Simulation summary

r²SCAN predicts that niobium monotelluride (NbTe) (space group Fm-3m) (wavelength: 633, thickness: 10) has a CIE 1976 a,b chroma of 13, a solar absorptance of a flat surface of 26 %, a daylight transmittance at a film thickness of 10 nm of 34 %, a width of the hyperbolic energy window of 0.00 eV, a ΔR between polarizations at 633 nm of 0 points and an a* minus b* in the CIE L*a*b* colour space of -16.
r2SCAN+rVV10 with independent particles and HSE06's gap, where absorption reaches 1 per μm gives Cs2LiAlCl6 (space group Fm-3m) (gap: HSE06, wavelength: 589, thickness: 500) an optical absorption edge taken at α = 1 μm⁻¹ of 5.73 eV.
r²SCAN gives SrGeN2 (space group I-42d) a volume per atom of 14.3 Å3/atom.
r²SCAN predicts that titanium silicocarbide (Ti3SiC2) (space group P63/mmc) has a net magnetization of 0.00 μB/atom.
r2SCAN+rVV10 gives Pt4SbTe3 (space group Pm) an E_f of -0.35 eV atom⁻¹.
r²SCAN predicts that NbNaBr2Cl6 (space group P-1) (gap: HSE06, wavelength: 633, thickness: 500) has a theoretical Kane energy parameter of the lowest vertical band-to-band transition of 0.04 eV.
HSE predicts that ZrO2 (space group P21/m) has a theoretical minimum direct band gap of 5.89 eV. As measured, ZrO2 (monoclinic, P21/c) has a smallest direct gap of 5.3 eV (electron energy loss spectroscopy).
r²SCAN gives fcc terbium(III) hydride an E_f of -0.65 eV atom⁻¹.
r²SCAN predicts that Pb2CaF6 (space group P-3m1) has an E_f of -3.10 eV atom⁻¹.
LDA gives Ba2AlNbO6 (space group Fm-3m) a R(58.4 nm) from TDDFT of 20.8 %, a R(30.4 nm) from TDDFT of 1.51 %, an attenuation length at a wavelength of 58.4 nm from time-dependent DFT of 4.3 nm and an attenuation length at a wavelength of 30.4 nm from time-dependent DFT of 17.5 nm.
r2SCAN+rVV10 gives Ni2SbTe2 (space group P63/mmc) an E_f of -0.28 eV atom⁻¹.
GGA-PBE predicts that CuAc2 (space group P-3m1) has a ρ of 7.97 g/cm³, a signed distance to the hull of all other phases (positive above) of 32 meV per atom, an E_coh of 3.70 eV atom⁻¹ and a total density of states (TDOS) at EF of 1.20 per eV per atom.
HSE gives Cd3Ga4MoO12 (space group Ia-3) a theoretical minimum direct band gap of 2.94 eV.
r²SCAN gives Ag4PO4I (space group P21/m) a net magnetization of 0.00 μB/atom.
r²SCAN predicts that ZrCdTl2S4 (space group C2/c) has a ρ of 6.35 g/cm³, a signed distance to the hull of all other phases (positive above) of 39 meV per atom and an E_coh of 3.89 eV atom⁻¹.
r²SCAN gives indium monobismuthide (InBi) (space group P4/nmm) a theoretical Eg of 0.00 eV.
Boltzmann equation in PET-MAD, on a structure that the potential relaxed and DFT didn't predicts that Li2ThSb2 (space group P-3m1) (temperature: 300, grain: 50) has a ratio of coherences' conductivity κC to total lattice thermal conductivity at room temperature (Boltzmann equation, machine-learned force field) of 1 %, a Γ_4ph/Γ_total of heat-carrying modes (300 K, BTE, ML potential) of 15 %, a Λ at κ_cum/κL = 0.5 (MLP-based phonon BTE, 300 K) of 59.6 nm and an average lattice thermal conductivity at room temperature for a grain size of 50 nm (BTE, machine-learning potential) of 2.51 W/m-K.
r²SCAN gives MoNbKO6 (space group Cm) a net magnetization of 0.00 μB/atom.
r²SCAN predicts that ZrNiSr2O6 (space group R-3) has an ε(0) of 25.6.
rev-vdW-DF2 gives NaHSe (space group P21/m) an E_f of -0.58 eV atom⁻¹. When NaHSe (phase not stated) is measured, the formation enthalpy is -27.8 kcal/mol (298 K).
r²SCAN gives CdCuCsTe2 (space group I-4m2) a net magnetization of 0.00 μB/atom.
PBEsol with the coupling to phonons gives Pt2Ta (space group Immm) a Sommerfeld constant γ of 5.01 mJ/(mol K²).
Boltzmann equation in PET-MAD, on a structure that the potential relaxed and DFT didn't gives Sn2ZrO6 (space group P-31m) (temperature: 300, grain: 20) a ratio of coherences' conductivity κC to total lattice thermal conductivity at room temperature (Boltzmann equation, machine-learned force field) of 2 %, a Γ_4ph/Γ_total of heat-carrying modes (300 K, BTE, ML potential) of 2 %, a Λ at κ_cum/κL = 0.5 (MLP-based phonon BTE, 300 K) of 68.9 nm and an average lattice thermal conductivity at room temperature for a grain size of 20 nm (BTE, machine-learning potential) of 5.74 W/m-K.
GGA-PBEsol gives ZnCuPd2 (space group Fm-3m) a volume per atom of 13.3 Å3/atom.